- NaInClBr [P4mm, no. 99]: GGA-PBEsol (remark: doubtful) mean electron effective mass 0.54 electron masses
- Na<sub>3</sub>Ag<sub>2</sub>F<sub>5</sub> [R-3m, no. 166]: revPBE+D3(BJ) computed band gap 1.79 eV
- SrAl<sub>2</sub>Te<sub>4</sub> [I422, no. 97]: rev-vdW-DF2 formation energy -0.90 eV per atom
- TaVRe<sub>2</sub> [P2/m, no. 10]: GGA-PBE volume 15.3 Å³ per atom
- TaHf<sub>3</sub>Si<sub>3</sub>Ge [Pm, no. 6]: GGA-PBEsol volume 16.5 Å³ per atom
- Mg<sub>2</sub>MoC<sub>2</sub>F [P-6m2, no. 187]: r²SCAN (remark: doubtful: it includes the strain energy of another functional's geometry) formation energy -0.77 eV per atom
- SrBeTiPb<sub>2</sub> [P4/nmm, no. 129], +1.5% (001) biaxial strain, out-of-plane dimension fixed: GGA-PBE (remark: doubtful) density of states within about 0.2 eV of the Fermi level 0.681 states/eV per atom, largest spin moment on one atom 1.071 μB, mean in-plane stress, positive in tension 1.205 GPa
- SnCdSe<sub>2</sub> [P4/mmm, no. 123], cell parameters taken from SnGeSe<sub>2</sub>: GGA-PBE density of states within about 0.2 eV of the Fermi level 0.196 states/eV per atom, mean Fermi velocity 7.076 10⁵ m/s
- YTaBr<sub>2</sub>Cl<sub>6</sub> [P1, no. 1]: PBE+D3(BJ) volume 29.3 Å³ per atom
- tungsten disulfide [P6<sub>3</sub>/mmc, no. 194], +3% biaxial strain parallel to (0001): HSE computed band gap 1.12 eV [experiment: WS2 (P63/mmc): band gap = 1.3 eV (single crystal, p-type)]
- luzonite-type Ga<sub>0.75</sub>Al<sub>0.25</sub>As, at 2 GPa: GGA-PBEsol computed smallest direct gap 0.919 eV [experiment: Ga0.75Al0.25As (alloy, F-43m): band gap = 1.81 eV (film, 300 K, direct, reflectivity)]
- Ti<sub>10</sub>CrSb<sub>5</sub> [I422, no. 97]: GGA-PBE volume 18.2 Å³ per atom
- ordered Ge<sub>1.5</sub>Si<sub>1.5</sub>N<sub>4</sub> [R3, no. 146], +0.75% biaxial strain parallel to (0001): PBE0@PBE computed band gap 4.85 eV
- In4BAlAs5P [Cm]: PET-OMat-S (machine-learned potential) (remark: without LO-TO splitting) highest zone-center phonon frequency 512 cm⁻¹
- LuMn<sub>2</sub>Sb<sub>2</sub> [P-3m1, no. 164]: GGA-PBEsol formation energy -0.16 eV per atom
- ordered K<sub>0.5</sub>Li<sub>0.5</sub>Se [P6<sub>3</sub>/mmc, no. 194]: DFT-LDA computed band gap 0.66 eV
- GaAl3N4 [Cm]: MACE-MPA-0+D3(BJ) (machine-learned potential) volume 10.7 Å³ per atom
- hafnium diselenide, two-dimensional (2D) nanosheet, isotropic in-plane strain of -0.5%: r²SCAN+SOC electron affinity 5.46 eV
- sodium niobate [R3c, no. 161]: PBE+D3(BJ)-ATM computed band gap 2.88 eV [experiment: NaNbO3 (Pbcm): band gap = 3.28 eV (approximate)]
- CoNi<sub>2</sub>Al<sub>2</sub> [I4/mmm, no. 139]: r²SCAN density of states within about 0.2 eV of the Fermi level 0.500 states/eV per atom
- TiW [Pm-3m, no. 221], +2.4% strain applied along the [111] axis: RPBE volume 16.5 Å³ per atom
- CuGaCd [Pmmm, no. 47], -2.25% biaxial strain parallel to (001): GGA-PBE density of states within about 0.2 eV of the Fermi level 0.301 states/eV per atom, mean Fermi velocity 10.59 10⁵ m/s
- Mn<sub>2</sub>HgTe<sub>3</sub> [I-4m2, no. 119], ↑↓↑↓ spin stacking of (110) planes: HSEsol largest spin moment on one atom 4.383 μB
- tin ditelluride [P-3m1, no. 164], cell parameters taken from PtTe<sub>2</sub>: vdW-DF-cx density of states within about 0.2 eV of the Fermi level 0.392 states/eV per atom, mean Fermi velocity 11.71 10⁵ m/s
- RuO2 [P42/mnm], -1.2% biaxial strain in the (001) plane: DFT-LDA density of states within about 0.2 eV of the Fermi level 0.539 states/eV per atom
- ordered Al<sub>2</sub>Hf<sub>0.5</sub>Ti<sub>0.5</sub>O<sub>5</sub> [Amm2, no. 38]: HSE03 computed smallest direct gap 4.659 eV
- Pt<sub>3</sub>Fe<sub>5</sub> [P4mm, no. 99], at 12 GPa: r²SCAN net magnetic moment 1.89 μB per atom
- Ag<sub>4</sub>Cr<sub>3</sub>FeO<sub>8</sub> [R-3m, no. 166]: r²SCAN largest spin moment on one atom 4.080 μB
- Tl3AsSe3 [R3m]: GW (G₀W₀@PBE) computed smallest direct gap 1.410 eV [experiment: band gap = 1.3 eV]
- cubic germanium selenide: rev-vdW-DF2 lattice constant a 5.639 Å, density 5.616 g/cm³, mean distance to the nearest neighbour 2.819 Å, shortest distance from Se to its first shell of neighbours 2.819 Å, longest distance from Se to its first shell of neighbours 2.819 Å [experiment: a = 5.73 Å (high-temperature cubic B1); GeSe (orthorhombic, Pnma): density = 5.6 g/cm³ (298 K)]
- PbSe [Pm-3m]: LDA (VWN) (remark: doubtful: it includes the strain energy of another functional's geometry) energy relative to the rocksalt structure 210.6 meV/atom
- rhombohedral potassium niobate [R3m, no. 160]: GGA-PBEsol formation energy -2.65 eV per atom [experiment: KNbO3 (orthorhombic perovskite, Amm2): formation enthalpy = -1336 kJ/mol (powder, 298 K, oxide melt solution calorimetry with thermochemical cycle)]